DFT results

hexagonal CuCo (#194) by MEAM (force field) => mean atomic volume 11.6 Å3/atom
monoclinic V<sub>2</sub>BiLiO<sub>7</sub> (#5), +1.6% uniaxial strain along [001] by MACE-MPA-0 (machine-learned potential) => mean atomic volume 14.9 Å3/atom
trigonal ordered Sn<sub>0.125</sub>Si<sub>0.875</sub> (#156), +3.6% uniaxial strain along [0001] by SCAN => mean atomic volume 22.2 Å3/atom
TiSi3O8 (C222) by PBEsol => mean atomic volume 9.4 Å3/atom
α-Bi<sub>2</sub>O<sub>3</sub> (#14), +3% biaxial strain in the (010) plane by r2SCAN => mean atomic volume 17.1 Å3/atom; vs experimental value: unstrained Bi2O3 (P21/c): volume = 16.51 Å³/atom (diffraction)
tetragonal ordered InP<sub>0.5</sub>Sb<sub>0.5</sub> (#115) by PBEsol+D3(BJ)-ATM => mean atomic volume 28.9 Å3/atom
trigonal ordered LiCl<sub>0.5</sub>Br<sub>0.5</sub> (#156), +1% biaxial strain in the (0001) plane by PET-MAD-S 1.6 (machine-learned potential) => mean atomic volume 23.0 Å3/atom
orthorhombic MnCrTe<sub>2</sub> (#51), started as Pmma by PBEsol => mean atomic volume 21.0 Å3/atom
monoclinic Ti<sub>2</sub>ZrHfGe<sub>4</sub>Si<sub>4</sub> (#5) by CHGNet 0.3.0 (machine-learned potential) => mean atomic volume 16.5 Å3/atom
tetragonal ordered TiGa<sub>0.5</sub>Al<sub>0.5</sub> (#123), +0.75% biaxial strain in the (001) plane by r2SCAN => mean atomic volume 15.9 Å3/atom
monoclinic ordered In<sub>0.75</sub>Al<sub>0.25</sub>N (#6), -0.75% biaxial strain in the (100) plane by r2SCAN => mean atomic volume 14.0 Å3/atom
monoclinic Pt<sub>3</sub>TeSe<sub>5</sub> (#8), +1.6% biaxial strain in the (010) plane by PBE+D3(BJ) => mean atomic volume 21.0 Å3/atom